Calculated properties

compound & symmetry & system & theory & remark & calculated band gap [eV] & lab value \\
\hline
tetragonal HfZr$_{2}$TiSe$_{8}$ & P$\bar{4}$m2, #115 & - & DFT-PBEsol & doubtful: the gap is so narrow that the bands may be crossed or inverted & 0.07 & - \\
NaCl-type BaSe & - & at p = 0.5 GPa & DFT-r2SCAN & - & 2.31 & BaSe (NaCl type, Fm-3m) at ambient pressure: band gap = 3.42 eV (single crystal, 2 K, indirect, X conduction band to Gamma valence band) \\
tetragonal Hf$_{2}$GeSiTe$_{2}$ & P$\bar{4}$m2, #115 & - & DFT-HSE06 & - & 0.00 & - \\
tetragonal CuYS$_{2}$ & I$\bar{4}$2d, #122 & keeping the CuInS$_{2}$ lattice & DFT (LDA) & - & 1.23 & - \\
tetragonal SiO$_{2}$ & I4$_{1}$/amd, #141 & - & HSE06@PBE & - & 7.84 & SiO2 (α-quartz, P3121): band gap = 8.9 eV \\
orthorhombic PbHfO$_{3}$ & Amm2, #38 & ε$_{biax}$ = +2.4% in the (100) plane, all other strains zero & DFT-r2SCAN & - & 3.12 & unstrained PbHfO3 (perovskite, Pbam): band gap = 3.4 eV (optical measurement) \\
tetragonal Cu$_{3}$Ga$_{3}$Sn$_{2}$ & P4mm, #99 & - & DFT-r2SCAN & - & 0.00 & - \\
orthorhombic ZnSiN2 & Pna21 & +1.5% uniaxial strain along [100], other dimensions held & HSE06@PBE & - & 4.74 & - \\